DFT results

[r²SCAN] monoclinic Ti₃Sn₂N₅ (titanium tin nitride) (C2/m), -3% biaxial strain in the (010) plane: a-axis length = 11.89 angstrom, b lattice parameter = 3.127 angstrom, cell parameter along the c axis = 7.541 angstrom, mass density = 6.303 g/cm3, mean nearest-neighbour distance = 2.018 angstrom, shortest Sn–neighbor distance in the first coordination shell = 2.083 angstrom
[r²SCAN] tetragonal SrAg₄ intermetallic (I4/mmm): a-axis length = 4.382 angstrom, cell parameter along the c axis = 12.11 angstrom, mass density = 7.411 g/cm3, mean nearest-neighbour distance = 2.853 angstrom, shortest Sr–neighbor distance in the first coordination shell = 3.376 angstrom, distance from Sr to its farthest first-shell neighbor = 3.738 angstrom
[HSE06+D3] monoclinic C₆H₃Cl₃ (C2/c), at 1 GPa: a-axis length = 9.333 angstrom, b lattice parameter = 11.03 angstrom, cell parameter along the c axis = 6.952 angstrom, mass density = 1.818 g/cm3, mean nearest-neighbour distance = 1.313 angstrom, shortest H–neighbor distance in the first coordination shell = 1.081 angstrom
[HSE06] monoclinic BeCuGaSe₃ (beryllium copper gallium selenide) (Cc), -0.5% biaxial strain in the (001) plane: a-axis length = 6.647 angstrom, b lattice parameter = 11.52 angstrom, cell parameter along the c axis = 6.687 angstrom, mass density = 5.212 g/cm3, mean nearest-neighbour distance = 2.276 angstrom, shortest Be–neighbor distance in the first coordination shell = 2.188 angstrom
[r²SCAN] monoclinic RbCr₅S₈ (rubidium chromium sulfide) (C2/m), +1% biaxial strain in the (001) plane: a-axis length = 18.19 angstrom, b lattice parameter = 3.534 angstrom, cell parameter along the c axis = 8.722 angstrom, mass density = 3.699 g/cm3, mean nearest-neighbour distance = 2.452 angstrom, shortest S–neighbor distance in the first coordination shell = 2.360 angstrom; vs observed: RbCr5S8 (C2/m): a = 17.835, b = 3.452, c = 8.654 Å (diffraction, on the paper's own axes)
[r²SCAN] ZnTi2O4 (Fd-3m): a-axis length = 8.460 angstrom, mass density = 4.940 g/cm3, mean nearest-neighbour distance = 1.981 angstrom, shortest O–neighbor distance in the first coordination shell = 1.956 angstrom, distance from O to its farthest first-shell neighbor = 2.046 angstrom
[r²SCAN] orthorhombic InAl₃PAs₃ (Pmm2): a-axis length = 4.048 angstrom, b lattice parameter = 4.048 angstrom, cell parameter along the c axis = 11.47 angstrom, mass density = 3.990 g/cm3, mean nearest-neighbour distance = 2.456 angstrom
[r²SCAN] monoclinic Sc₂SSe₂ (C2/m): a-axis length = 6.529 angstrom, b lattice parameter = 11.46 angstrom, cell parameter along the c axis = 6.492 angstrom, mass density = 4.005 g/cm3, mean nearest-neighbour distance = 2.622 angstrom, β angle of the conventional unit cell = 107.2 degrees